Computed values

CdGa2SiN4 in R-3, no. 148; r²SCAN; B0 112 GPa
Tl2In10SnGe2Te19 in C2, no. 5; r2SCAN+rVV10; calculated band gap 1.18 eV
BaHfSe3 in Pbca, no. 61; r2SCAN+rVV10; volume 28.3 Å3/atom
MoTc2Si in P4/mmm, no. 123; GGA-PBEsol; mass density 9.68 g/cm^3; energy above the convex hull of competing phases 67 meV atom⁻¹; DOS at the Fermi level 0.65 per eV per atom
Hf3Al7Si2 in I-4m2, no. 119, spin-orbit: if heavy; the Boltzmann equation for a metal (r2SCAN, scaled by Ziman's formula, with PBEsol's spin-orbit correction); phonon-limited resistivity at 77 K from the Ziman formula (r2SCAN, including any spin-orbit correction) 1.71 micro-ohm cm
Mg10N in R-3m; r²SCAN; calculated band gap 0.00 eV
HgCdO2 in C2/m, no. 12; DD-RSH-CAM with spin-orbit coupling; calculated band gap 2.73 eV
RbBa3O2 in P21/m; r²SCAN; total magnetic moment per atom 0.00 μ_B/atom
AlSb in P42/mnm; G0W0 from r2SCAN (with r2SCAN's spin-orbit coupling added); calculated lowest direct G₀W₀ quasiparticle gap including SOC 1.58 eV; calculated energy of the minimum direct gap above Eg in G₀W₀ with SO coupling 0.20 eV
PtGe4 in Ccce, no. 68; G0W0 from r2SCAN; excited-electron lifetime at 2 eV from one-shot GW 14.4 fs; G0W0 electron inelastic mean free path at 2 eV 9.7 nm; G0W0 electron inelastic mean free path at 5 eV 2.1 nm; inelastic lifetime τ of 2 eV holes in the G0W0 approximation 13.0 fs; G0W0 hole inelastic mean free path at 2 eV 8.3 nm
KBa3Hf2Nb2O12 in P4/mmm; r2SCAN+rVV10; ΔEf -3.37 eV per atom
TaBe3 in R-3m, no. 166, (11-26) surface plane; r²SCAN; WF 4.43 eV
FeGeO3 in Pmma, no. 51; r2SCAN+U; volume 12.1 Å3/atom [measured: FeGeO3 (C2/c): volume 11.36 Å³/atom (diffraction)]
Au3AsS3 in R3c, temperature: 600, bands: hse06, carriers: electrons, doping: 19; AMSET without the carriers' screening of phonons (r2SCAN's bands fitted to HSE06's, with spin-orbit coupling); AMSET-calculated electron mobility μe at 600 K 111 cm²/Vs; electron drift mobility along the second-best axis at T = 600 K from AMSET 106 cm²/Vs; relative contribution of polar optical phonons to electron scattering in the pure crystal at 600 K 81 %; polar optical phonon scattering rate of electrons in the pure crystal at 600 K 28.8 per ps; electron drift mobility μ computed using AMSET at a carrier density of 10¹⁹ cm⁻³ and 600 K 72 cm²/Vs; n-type electrical conductivity from AMSET at a carrier density of 10¹⁹ cm⁻³ and T = 600 K 116 S/cm
Pa3Tc2PdSn3 in P-62m, no. 189; r²SCAN; total magnetic moment per atom 0.00 μ_B/atom
CsSr2LaNi8P8 in P4/nmm, no. 129; GGA-PBEsol; total magnetic moment per atom 0.00 μ_B/atom
Cu3TiTe3I in R3m, no. 160; r2SCAN+rVV10; total magnetic moment per atom 0.00 μ_B/atom
Ta2V4O9 in P-3c1; r2SCAN+U; largest local moment 2.16 μ_B; μ_0M_s 0.00 T; energy change from FM to the most stable non-FM ordering -183.6 meV per magnetic atom
Cu2FeAlO4 in Pmn2_1, no. 31; r2SCAN+U (remark: the magnetic order is undecided); largest local moment 3.76 μ_B; μ_0M_s 0.63 T; energy change from FM to the most stable non-FM ordering 1 meV per magnetic atom
HfSnGeO6 in P42nm; r²SCAN; volume 11.3 Å3/atom
Cs2CuO2 in Immm, no. 71; r2SCAN+U; highest Γ-point phonon frequency without LO–TO splitting 753 cm-1; strongest IR peak intensity normalized to the sum of all IR intensities 43 %; integrated molar absorption coefficient of the strongest IR line 417 km/mol per formula unit; ΣI_IR/V (all modes) 7.48 km/mol per Å³; strongest IR peak wavenumber 753 cm-1
Na4Pd2O in I4/mmm, no. 139; r²SCAN; B0 57 GPa
LuCuO3 in Pnma, no. 62; r2SCAN+U; calculated Kane energy at the minimum direct band gap 0.45 eV; calculated absorption onset offset E_onset − Eg 0.05 eV; birefringence (λ = 589 nm) 0.458; RI at 589 nm 2.44
ZnBe5O6 in P31m, no. 157; r²SCAN; calculated minimum vertical gap between the valence and conduction bands 5.86 eV